crystal  symmetry  case  functional  result  experiment
CdSiO3  P2_1/c  -  r2SCAN+D3  a-axis lattice constant 6.950 Å; lattice parameter b 7.262 Å; c 15.018 Å; angle β between lattice vectors a and c 94.69 degrees  a = 6.946, b = 7.256, c = 15.07 Å (on the paper's own axes)
Ti4Ni2O  Fd-3m  -  optB88-vdW  cell volume per atom 13 Å³/atom  volume 12.98 Å³/atom (diffraction)
FeSi-type OsSi  P2_13  geometry: r2SCAN  HSE  calculated Eg (direct) 1.19 eV  band gap 0.34 eV (direct)
spinel CoCr2O4  Fd-3m  -  r2SCAN0  calculated band gap Eg 5.3 eV  band gap 2.5 eV (single crystal, 10 K, optical conductivity onset from reflectivity)